crystal  symmetry  case  lab value  functional  remark  result
monoclinic TiSiC2  Cm, No. 8  -  -  PET-OMAD-S (machine-learned potential)  -  lowest optical phonon at the zone centre (negative if imaginary) 158.5 cm⁻¹
InGa5B2P8  R3m  -  -  MACE-MPA-0 (machine-learned potential)  -  shear modulus (Hill average) 35.59 GPa; Young's modulus (Hill average) 92.91 GPa; elastic constant C11 123.0 GPa; elastic constant C12 55.06 GPa; elastic constant C13 48.81 GPa; elastic constant C33 170.0 GPa
tetragonal ScAl5N6 (scandium aluminum nitride)  P-4m2, No. 115  +1.6% biaxial strain in the (110) plane  -  MS1  -  volume 11.3 Å³/atom
CoNiGeSi3  R3m  -0.8% uniaxial strain along [0001]  -  vdW-DF-C09  -  density of states within about 0.2 eV of the Fermi level 0.193 states/eV per atom; energy relative to the unstrained cell 0.562 meV/atom; uniaxial stress, positive in tension -1.605 GPa
tetragonal ordered Ba0.8Sr0.2O  I4/m, No. 87  -  -  WC  -  volume 20.0 Å³/atom
orthorhombic BePb2S3 (beryllium lead sulfide)  Immm, No. 71  -  -  DFT (r2SCAN)  -  volume 21.8 Å³/atom
tetragonal HfPdNi2Ge2 (hafnium palladium nickel germanide)  P4mm, No. 99  +2% biaxial strain in the (001) plane  -  PET-OMat-S (machine-learned potential)  -  energy relative to the unstrained cell 5.160 meV/atom; mean in-plane stress, positive in tension 2.691 GPa
tetragonal BaMg2Au2 intermetallic  I4/mmm, No. 139  -  -  PET-OMat-S (machine-learned potential)  without LO-TO splitting  highest zone-center phonon frequency 237 cm-1
orthorhombic PdInSb (palladium indium antimonide)  Fmmm, No. 69  on the lattice of AgInSb  -  vdW-DF-C09  -  density of states within about 0.2 eV of the Fermi level 0.454 states/eV per atom
tetragonal RuAuZn2 intermetallic  P4/mmm, No. 123  -  -  hybrid DFT (HSE06)  -  lowest optical phonon at the zone centre (negative if imaginary) 103.9 cm⁻¹
monoclinic Au2N2C2SO  Pm, No. 6  +3% biaxial strain in the (001) plane  -  r2SCAN+D3(BJ)  -  volume 18.0 Å³/atom
orthorhombic BaCu4Sb2 (barium copper antimonide)  Cmmm, No. 65  -  -  r2SCAN+SOC  -  volume 21.2 Å³/atom
orthorhombic HfZr2Pt3In3 intermetallic  Amm2, No. 38  -  -  hybrid DFT (HSE06)  -  formation energy -0.95 eV/atom
ilmenite-type magnesium metagermanate  R-3, No. 148  +3% biaxial strain in the (10-10) plane, other dimensions held  unstrained MgGeO3 (Pbca): optical gap = 5.68 eV (polycrystal, 295 K, diffuse reflectance)  rev-vdW-DF2  -  calculated band gap 3.59 eV
triclinic Ga6N2P2SbAs  P1, No. 1  -  -  DFT (PBEsol)  without LO-TO splitting  highest zone-center phonon frequency 582 cm-1
tetragonal Sc4HfAg intermetallic  P4/mmm, No. 123  -  -  DFT (PBEsol)  -  formation energy -0.05 eV/atom
rhombohedral Pt3Sn2Pb intermetallic  R32, No. 155  -  -  MACE-MPA-0 (machine-learned potential)  -  transverse speed of sound in a polycrystal 1.602 km/s; elastic Debye temperature 192.9 K
rhombohedral LuAP  R32, No. 155  -  -  DD-PBE0  -  calculated smallest direct gap 7.122 eV
monoclinic InGa2BAs4  Cm, No. 8  -  -  hybrid DFT (HSE06)  -  volume 21.6 Å³/atom
tetragonal Rh5Ni intermetallic  P4/mmm, No. 123  -  -  hybrid DFT (HSE06)  -  lowest optical phonon at the zone centre (negative if imaginary) 98.59 cm⁻¹
SnGe8Pb3  Pmm2  at 0.5 GPa  -  hybrid DFT (HSE06)  -  density of states within about 0.4 eV of the Fermi level 0.114 states/eV per atom
rock-salt SrO  Fm-3m  -  formation enthalpy = -592 kJ/mol, or -3.068 eV/atom (NaCl type, 298 K)  DFT (r2SCAN)  -  formation energy -2.98 eV/atom
trigonal Zn6S2Se3Te  P3m1, No. 156  -  -  PET-OMat-S (machine-learned potential)  -  formation energy -0.67 eV/atom
rhombohedral Ni4Au intermetallic  R-3m, No. 166  at 8 GPa  -  DFT (r2SCAN)  -  calculated band gap 0.00 eV